Calculated properties

monoclinic ordered Sc$_{2}$Hf$_{0.5}$Ti$_{0.5}$Ir$_{3}$ (space group C2/m), (100) in-plane biaxial strain of +0.5%
functional: PBEsol
volume: 16.2 Å^3/atom

trigonal SrNbSbO$_{6}$ (space group P312)
functional: PBEsol
isotropic shear modulus μ (Hill approximation): 41.50 GPa
Young's modulus (Voigt–Reuss–Hill average): 108.6 GPa
highest Gamma-point phonon wavenumber of the calculated cell: 698.3 cm⁻¹
Voigt-Reuss-Hill Poisson ratio ν$_{VRH}$: 0.309
polycrystalline longitudinal sound velocity: 5.433 km/s
polycrystalline transverse sound velocity: 2.859 km/s

hexagonal CaPtAs (calcium platinum arsenide) (space group P$\bar{6}$m2)
functional: HSEsol
density of states within about 0.2 eV of the Fermi energy: 0.359 states/eV per atom

wurtzite ZnS (space group P6$_{3}$mc), (10$\bar{1}$0) in-plane biaxial strain of -1%
functional: PBEsol
volume: 19.0 Å^3/atom
experiment: unstrained ZnS (P63mc): volume 19.81 Å³/atom (diffraction)

monoclinic Be$_{2}$ZnSe$_{3}$ (beryllium zinc selenide) (space group Cc), (001) in-plane biaxial strain of +3.6%
functional: DD-r²SCANH
calculated band gap E$_{g}$: 3.90 eV

L12 TaCo$_{3}$ (space group Pm$\bar{3}$m), (001) in-plane biaxial strain of -0.75%
functional: r2SCAN
density: 12.84 g cm⁻³
mean distance to the closest neighbouring atom: 2.527 Å
shortest Co–neighbor distance in the first coordination shell: 2.527 Å
maximum first-shell Co–neighbour separation r$_{max}$: 2.545 Å
strain along the (001) plane normal: 0.680 %
experiment: unstrained TaCo3 (α, Cu3Au type, Pm-3m): density 12.25 g/cm³ (X-ray density, metastable phase, X-ray diffraction)

hexagonal ScTiIr intermetallic (space group P$\bar{6}$2m)
functional: PET-OMAD-S (machine-learned potential)
C$_{44}$: 47.61 GPa
Voigt-Reuss-Hill Poisson ratio ν$_{VRH}$: 0.372
polycrystalline longitudinal sound velocity: 4.541 km/s
polycrystalline transverse sound velocity: 2.047 km/s
Θ$_{D}$ (elastic): 264.1 K

hexagonal HfN (hafnium nitride) (space group P6$_{3}$/mmc), at the lattice parameters of NbN
functional: WC
calculated band gap E$_{g}$: 0.00 eV
experiment: unstrained HfN (Fm-3m): band gap 0 eV (a metal, no gap)